{"formula": "MoAl2", "sg": "Fm-3m", "xc": "DFT-PBEsol", "remark": "without LO-TO splitting", "highest optical phonon frequency at Γ [cm⁻¹]": 282}
{"formula": "Al₄CoRhCu₂", "sg": "No. 123", "xc": "SevenNet-l3i5 (machine-learned potential)", "remark": "without LO-TO splitting", "highest optical phonon frequency at Γ [cm⁻¹]": 334}
{"formula": "CuSrF₃", "sg": "No. 10", "xc": "DFT-PBE", "remark": "without LO-TO splitting", "highest optical phonon frequency at Γ [cm⁻¹]": 547}
{"formula": "SnSiC₂", "sg": "No. 186", "case": "ε_biax = -2.4% in the (0001) plane, all other strains zero", "xc": "PET-OMAD-S+D3(BJ) (machine-learned potential)", "remark": "without LO-TO splitting", "highest optical phonon frequency at Γ [cm⁻¹]": 923}
{"formula": "Cu2ScGaO4", "sg": "P-3m1", "xc": "DFT-PBE", "remark": "without LO-TO splitting", "highest optical phonon frequency at Γ [cm⁻¹]": 720}
{"formula": "strontium titanate", "sg": "No. 38", "case": "(010) in-plane biaxial strain of -2%", "expt.": "unstrained SrTiO3 (cubic perovskite, Pm-3m): highest zone-centre phonon 546 cm⁻¹ (earlier experimental reports)", "xc": "DFT-PBE", "remark": "without LO-TO splitting", "highest optical phonon frequency at Γ [cm⁻¹]": 557}
{"formula": "α-magnesium antimonide", "xc": "DFT-PBEsol", "remark": "without LO-TO splitting", "highest optical phonon frequency at Γ [cm⁻¹]": 246}
{"formula": "CdMgI₄", "case": "freestanding sheet", "xc": "PET-OMAD-S (machine-learned potential)", "remark": "without LO-TO splitting", "highest optical phonon frequency at Γ [cm⁻¹]": 237}
{"formula": "HfWSi4", "sg": "F222", "xc": "PET-MAD-S 1.6 (machine-learned potential)", "remark": "without LO-TO splitting", "highest optical phonon frequency at Γ [cm⁻¹]": 416}
{"formula": "tungsten diselenide", "case": "freestanding sheet, biaxially strained in plane by +1%", "xc": "DFT-PBE", "remark": "without LO-TO splitting", "highest optical phonon frequency at Γ [cm⁻¹]": 297}
{"formula": "SiGe", "sg": "No. 53", "case": "shear strain of +4.5% between the [100] and [010] directions", "expt.": "Si0.5Ge0.5 (diamond-type random alloy, Fd-3m): highest zone-centre phonon 490 cm⁻¹ (film, 300 K, Raman scattering)", "xc": "MS2", "remark": "without LO-TO splitting", "highest optical phonon frequency at Γ [cm⁻¹]": 513}
{"formula": "ZnMgSe₂", "sg": "No. 186", "case": "ε_biax = +3.6% in the (0001) plane, all other strains zero", "xc": "PET-OMat-S+D3(BJ) (machine-learned potential)", "remark": "without LO-TO splitting", "highest optical phonon frequency at Γ [cm⁻¹]": 305}
{"formula": "Ni₃Fe₂", "sg": "No. 166", "xc": "EAM (force field)", "remark": "without LO-TO splitting", "highest optical phonon frequency at Γ [cm⁻¹]": 399}
{"formula": "titanium disulfide", "sg": "No. 164", "case": "(0001) in-plane biaxial strain of +1.5%", "xc": "PBE+D3(BJ)", "remark": "without LO-TO splitting", "highest optical phonon frequency at Γ [cm⁻¹]": 369}
{"formula": "AgAlSSe", "sg": "Cc", "xc": "PET-OMat-S (machine-learned potential)", "remark": "without LO-TO splitting", "highest optical phonon frequency at Γ [cm⁻¹]": 411}
{"formula": "C15 Cu₂Mg", "case": "external pressure of 5 GPa", "xc": "DFT-PBEsol", "remark": "without LO-TO splitting", "highest optical phonon frequency at Γ [cm⁻¹]": 344}
{"formula": "Pb3C2Ge", "sg": "P21", "xc": "PET-MAD-S 1.6 (machine-learned potential)", "remark": "without LO-TO splitting", "highest optical phonon frequency at Γ [cm⁻¹]": 477}
{"formula": "Ge₅Si₇", "sg": "No. 25", "xc": "PET-OMAD-S (machine-learned potential)", "remark": "without LO-TO splitting", "highest optical phonon frequency at Γ [cm⁻¹]": 476}
{"formula": "Sn₂TiS₃Se₃", "sg": "No. 156", "xc": "PET-OMat-S+D3(BJ) (machine-learned potential)", "remark": "without LO-TO splitting", "highest optical phonon frequency at Γ [cm⁻¹]": 335}
{"formula": "IrPtAl2", "sg": "P4/mmm", "case": "+2% biaxial strain in the (001) plane", "xc": "SevenNet-0 (machine-learned potential)", "remark": "without LO-TO splitting", "highest optical phonon frequency at Γ [cm⁻¹]": 383}
{"formula": "ZnMgO₂", "sg": "No. 166", "case": "(0001) in-plane biaxial strain of +1.6%", "xc": "DFT-PBEsol", "remark": "without LO-TO splitting", "highest optical phonon frequency at Γ [cm⁻¹]": 520}
{"formula": "As₂Sn₂O₇", "sg": "No. 227", "xc": "DFT-PBEsol", "remark": "without LO-TO splitting", "highest optical phonon frequency at Γ [cm⁻¹]": 742}
{"formula": "cubic sodium selenoantimonate", "sg": "No. 217", "xc": "DFT-PBE", "remark": "without LO-TO splitting", "highest optical phonon frequency at Γ [cm⁻¹]": 240}
{"formula": "CaF2-type cobalt disilicide", "case": "(001) in-plane biaxial strain of -4.5%", "xc": "DFT (LDA)", "remark": "without LO-TO splitting", "highest optical phonon frequency at Γ [cm⁻¹]": 404}